Calculated properties

MACE-MPA-0 (machine-learned potential) gives MgHgZn3Te5 (R3m) a compression modulus of 41 GPa.
DFT-PBEsol predicts that NbZr2SiC4 (P3m1) has a compression modulus of 168 GPa.
DFT-PBEsol gives InGaSb2 (P3m1) a compression modulus of 46 GPa.
MACE-MPA-0 (machine-learned potential) predicts that Ti6Ga2C (Fm-3m) has a compression modulus of 140 GPa.
Stillinger-Weber (force field) predicts that ZnCd4S3Te2 (P1) has a compression modulus of 57 GPa.
DFT-PBEsol predicts that K3Ag3P2 (R-3m) has a compression modulus of 29 GPa.
PET-MAD-S 1.6 (machine-learned potential) predicts that MgHg3S4 (P-4m2) has a compression modulus of 55 GPa.
PET-OMAD-S (machine-learned potential) predicts that ZrMoSi (Fmmm) has a compression modulus of 166 GPa.
DFT-PBEsol predicts that LaCdSi2 (P-3m1) has a compression modulus of 74 GPa.
DFT-r2SCAN gives TiRhBi (F-43m) a compression modulus of 138 GPa.
DFT-PBEsol gives delafossite PdCoO2 (R-3m) a compression modulus of 233 GPa. As measured, PdCoO2 (R-3m) has a bulk modulus of 224 GPa (3-layer polytype, powder, high-pressure XRD to 10 GPa).
SevenNet-l3i5+D3(BJ) (machine-learned potential) predicts that Sr4ZnS5 (I4/mmm) has a compression modulus of 54 GPa.
DFT-PBEsol gives BaSr (Pm-3m) a compression modulus of 11 GPa.
DFT-r2SCAN predicts that Ag4IClBr2 (I-4) has a compression modulus of 32 GPa.
MACE-MPA-0 (machine-learned potential) predicts that Pt3Se2S6 (P1) has a compression modulus of 67 GPa.
PET-OMAD-S (machine-learned potential) predicts that TiSi5C6 (R3) has a compression modulus of 200 GPa.
DFT (LDA) predicts that CaAgSb (P6_3mc) has a compression modulus of 66 GPa.
rigid-ion Morse (force field) gives MgAl2GeO6 (R3) a compression modulus of 229 GPa.
PET-MAD-S 1.6 (machine-learned potential) gives Zn2SiGeSb4 (I-4) a compression modulus of 52 GPa.
LC-ωPBE gives BaCaOTe (P6_3mc) a compression modulus of 40 GPa.
DFT-HSE06 predicts that La3PAs2 (Immm) has a compression modulus of 72 GPa.
SevenNet-l3i5 (machine-learned potential) predicts that BaIn2AgZn (I4mm) has a compression modulus of 39 GPa.
DFT-PBEsol gives Ta2NbOs3Rh6 (C2/m) a compression modulus of 313 GPa.
MACE-MPA-0 (machine-learned potential) predicts that Cr3MnSn2 (P4mm) has a compression modulus of 74 GPa.
PET-MAD-S 1.6 (machine-learned potential) gives CsNa2As (R-3m) a compression modulus of 14 GPa.
PET-MAD-S 1.6 (machine-learned potential) predicts that Ga7P5Sb2 (R3m) has a compression modulus of 68 GPa.
DFT-PBEsol predicts that TaRh (P4/nmm) has a compression modulus of 235 GPa.
PET-OMat-S (machine-learned potential) predicts that TiAlGe (P-62m) has a compression modulus of 111 GPa.
Stillinger-Weber (force field) gives CdHgZn2Te3Se (Cm) a compression modulus of 51 GPa.
DFT-HSE06 gives CuAgGa2Br8 (C2) a compression modulus of 6 GPa.
DFT-PBEsol gives MoPt8 (I4/mmm) a compression modulus of 291 GPa.
DFT-PBEsol gives In3AlO6 (P-6m2) a compression modulus of 175 GPa.